DFT results

SnS<sub>2</sub> in Fd-3m, no. 227 (+2.25% isotropic strain within the (001) plane) was studied in HSE06@PBE, where its calculated bandgap equals 1.91 eV. Experimentally, unstrained SnS2 (P-3m1) has a band gap of 2.17 eV.
Within GGA-PBEsol, Mg2AsCl in P3m1 is found to have a V/N of 22.9 Å3/atom.
A sheet of VSeTe was studied in GGA-PBE, where its E<sub>form</sub> equals -0.50 eV per atom.
Within DFT-LDA, rock-salt InN in Fm-3m (+1.5% uniaxial strain along [001], other dimensions held) (remark: without LO-TO splitting) is found to have a highest phonon wavenumber at q = 0 (without LO–TO splitting) of 282 cm⁻¹. Measurements on InN (F-43m) find a highest zone-centre phonon of 457 cm⁻¹ (film, Raman scattering).
orthorhombic CaCl<sub>2</sub> in Pnnm, no. 58 (-1.2% isotropic strain within the (010) plane) was studied in GGA-PBE (remark: doubtful: the cell may not be fully relaxed), where its ε<sub>s</sub> equals 7.1. When unstrained CaCl2 (deformed rutile, Pnnm) is measured, the static permittivity is 10.5.
SnZr<sub>2</sub>WSe<sub>8</sub> in P3m1, no. 156 was studied in rev-vdW-DF2, where its mean density of states in a window of roughly ±0.4 eV centred on E<sub>F</sub> equals 0.277 states/eV per atom.
Within DFT-LDA, TiInN<sub>2</sub> in P4/mmm, no. 123 (keeping the HfTiN<sub>2</sub> lattice) is found to have a mean nearest-neighbour distance of 2.167 Å and a mean bond length between the In site and its 6 nearest neighbours of 2.172 Å.
Within GGA-PBE, Al<sub>2</sub>NP in P3m1, no. 156 (-1% isotropic strain within the (11-20) plane) is found to have a strain-induced change in total energy of 2.241 meV atom⁻¹ and an average in-plane stress (σ<sub>xx</sub> + σ<sub>yy</sub>)/2 (tensile > 0) of -2.373 GPa.
ZrNiSi<sub>2</sub> in Pmn2<sub>1</sub>, no. 31 (-1.5% uniaxial deformation along [001]) was studied in PET-OMat-S (machine-learned potential), where its strain-induced change in total energy equals 1.322 meV atom⁻¹ and its uniaxial stress (tension positive) equals -1.925 GPa.
Within r²SCAN, Ag<sub>2</sub>AlGaS<sub>4</sub> in I-4, no. 82 is found to have a m<sub>e</sub>* of 0.22 m_0.
TiMoN<sub>2</sub> in P-6m2, no. 187 was studied in r²SCAN, where its E<sub>form</sub> equals -1.07 eV per atom.
wurtzite MgSe in P63mc was studied in GW (G₀W₀@PBEsol), where its calculated bandgap equals 4.07 eV. In the lab, MgSe (zinc blende, F-43m) shows a band gap of 4.05 eV (300 K).